Computed values

According to r2SCAN+SOC, tetragonal HfWGeSi<sub>3</sub> (space group P4mm, tetragonal) has a V/N of 15.0 Å^3/atom.

According to EAM (force field), hcp cobalt (+1% uniaxial deformation along [1-100]) has a lowest zone-center optical phonon frequency (negative if imaginary) of 162.5 cm-1.

In the lab, unstrained Pb3O4 (red lead, P42/mbc) shows a band gap of 2.14 eV. According to r2SCANh, orthorhombic lead(II,IV) oxide (space group Pbam, orthorhombic) (+3% uniaxial deformation along [010]) has a calculated VBM–CBM gap of 1.88 eV.

At the B3LYP level, Rb2PtSe2 (space group Immm) (+3.6% biaxial strain in the (100) plane, other dimensions held) (remark: without LO-TO splitting) shows a highest-frequency Γ mode without LO–TO splitting of 199 cm-1.

At the SCAN level, Ti2GaSb3 (space group P-4m2) (remark: doubtful: it includes the strain energy of another functional's geometry) shows an E<sub>form</sub> of -0.43 eV/atom.

At the LDA level, tetragonal ZnMnP (space group P4/nmm, tetragonal) (remark: doubtful: it includes the strain energy of another functional's geometry) shows an E<sub>form</sub> of -0.28 eV/atom.

According to PBEsol, hexagonal LaNiCuSi (space group P6<sub>3</sub>mc, hexagonal) has a bulk modulus K of 103 GPa.

According to HISS, rhombohedral CaCoCu2 (space group R3m, #160) has a calculated VBM–CBM gap of 0.00 eV.

At the PBEsol level, BaAl2H2 (space group P-3m1) shows a lowest zone-center optical phonon frequency (negative if imaginary) of 140.2 cm-1.

Experiment gives YCuP2 (Cmme) a volume of 17.13 Å³/atom (diffraction). At the LDA level, tetragonal YCuP<sub>2</sub> (space group I-4m2, tetragonal) shows a V/N of 16.7 Å^3/atom.

According to TM, PdIn (space group Pm-3m) has a V/N of 17.2 Å^3/atom.

At the r2SCAN+D3(BJ)-ATM level, monoclinic Y<sub>3</sub>Sc<sub>2</sub>InN<sub>6</sub> (space group C2/m, monoclinic) (remark: without LO-TO splitting) shows a highest-frequency Γ mode without LO–TO splitting of 604 cm-1.

At the r2SCAN+D4+SOC level, trigonal Cd<sub>4</sub>Cu<sub>4</sub>S<sub>7</sub>Se (space group P3m1, trigonal) shows a V/N of 21.0 Å^3/atom.

According to GLLB-SC, rhombohedral CaMgSe<sub>2</sub> (space group R-3m, rhombohedral) has a conduction-band effective mass of 0.42 m0.

At the PBEsol level, tetragonal ZrVRu<sub>2</sub> (space group P4/mmm, tetragonal) (same cell size and shape as ZrTaRu<sub>2</sub>) shows a calculated VBM–CBM gap of 0.00 eV.

According to r2SCAN+SOC, indium vanadate-V has a calculated minimum direct energy gap of 1.979 eV.

According to SCAN+rVV10, monoclinic Au<sub>2</sub>CdSiSe<sub>2</sub>Te<sub>2</sub> (space group C2, monoclinic) (remark: doubtful: it includes the strain energy of another functional's geometry) has an E<sub>form</sub> of -0.18 eV/atom.

According to HSE06, antifluorite magnesium germanide (space group Fm-3m, cubic) has a V/N of 21.6 Å^3/atom.

At the BEEF-vdW level, trigonal SnGe (space group P-3m1, trigonal) shows a DOS within ~0.2 eV of E<sub>F</sub> of 0.241 states/eV per atom and an average electron speed at the Fermi level of 3.873 10⁵ m/s.

At the r2SCAN+D3(BJ)-ATM+SOC level, W4Nb3 (space group R3m) shows a V/N of 16.5 Å^3/atom.

According to MACE-MPA-0 (machine-learned potential), orthorhombic InGa<sub>2</sub>AlSb<sub>4</sub> (space group Amm2, orthorhombic) ((100) biaxial strain, ε = -2%) has an energy difference ΔE with respect to the unstrained lattice of 7.538 meV atom⁻¹ and an average of the two in-plane principal stresses (tension taken as positive) of -1.946 GPa.

According to vdW-DF2, tetragonal VSbO<sub>5</sub> (space group P4/nmm, tetragonal) has a conduction-band effective mass of 1.35 m0.

At the rVV10 level, monoclinic NbVS<sub>5</sub> (space group P2<sub>1</sub>/m, monoclinic) shows an E<sub>form</sub> of -0.77 eV/atom.

At the r2SCAN level, orthorhombic InAl<sub>4</sub>As<sub>4</sub>Sb (space group Imm2, orthorhombic) (remark: without LO-TO splitting) shows a highest-frequency Γ mode without LO–TO splitting of 373 cm-1.

According to PBEsol, monoclinic KLa<sub>2</sub>NbO<sub>6</sub> (space group C2/m, monoclinic) ((001) biaxial strain, ε = -1%) (remark: without LO-TO splitting) has a highest-frequency Γ mode without LO–TO splitting of 786 cm-1.

According to HSE06, L12 TiPd<sub>3</sub> (space group Pm-3m, cubic) (uniaxially strained by +3% along [111], zero transverse strain) has a calculated VBM–CBM gap of 0.00 eV.

At the MS-B86bl level, HfZrO4 (space group Cmmm) shows a calculated minimum direct energy gap of 3.930 eV.

At the HSE06 level, GeCu2O4 (space group Fddd) (+2% biaxial strain in the (110) plane) shows a V/N of 11.2 Å^3/atom.

According to PBEsol, zincblende SiGe ((111) biaxial strain, ε = +1.5%) has a V/N of 21.7 Å^3/atom.

According to PBEsol, hexagonal BaIrTe (space group P-6m2, hexagonal) has a DOS within ~0.2 eV of E<sub>F</sub> of 0.860 states/eV per atom, a direction-averaged Drude plasma frequency of 3.958 eV, an unscreened plasma energy in the basal plane of 4.745 eV, an intraband plasma frequency ω<sub>p</sub> (E ∥ c) of 1.402 eV, an orientationally averaged ρλ figure of merit of 16.31 10⁻¹⁶ Ω m² and a product of resistivity and electron mean free path in the ab plane of 12.00 10⁻¹⁶ Ω m².

According to HISS, BiCuO4 (space group Cmmm) (+1% biaxial strain in the (001) plane) (remark: doubtful: it relaxed to a cell whose proportions differ from the given one's by over 8%) has a calculated VBM–CBM gap of 0.00 eV.

At the HISS level, BaCuAlSi2 (space group I-4m2) shows a DOS within ~0.2 eV of E<sub>F</sub> of 0.142 states/eV per atom.